Crystal; Symmetry; System; Functional; Volume [Å³/atom]; lab value
β′-AgZn; Pm-3m, no. 221; +2% uniaxial strain along [111]; PET-OMat-S (machine-learned potential); 16.3; unstrained AgZn (Pm-3m): volume = 15.72 Å³/atom (diffraction)
NaTaS3 (sodium tantalum sulfide); R3m, no. 160; at 2 GPa; AM05; 21.7; -
HfTaNbN3 (hafnium tantalum niobium nitride); Imm2, no. 44; +1.2% uniaxial strain along [001]; GGA-PBE; 11.2; -
SrPb2Zr2Nb2O12; R-3m, no. 166; -; SevenNet-0+D3(BJ) (machine-learned potential); 14.5; -
titanium dioxide (TiO2); P3_221, no. 154; +1.6% biaxial strain in the (0001) plane; GFN1-xTB (tight binding); 17.2; unstrained TiO2 (P42/mnm): volume = 10.39 Å³/atom (diffraction)
RuPd2NiGe4 (ruthenium palladium nickel germanide); Pm, no. 6; -; MACE-MPA-0 (machine-learned potential); 15.5; -
cubic strontium titanate; Pm-3m, no. 221; -; GGA-PBEsol; 11.8; volume = 11.91 Å³/atom (diffraction)
ordered Ga0.5Al0.5P0.875Sb0.125; Pm, no. 6; -; PET-MAD-S 1.6 (machine-learned potential); 21.3; -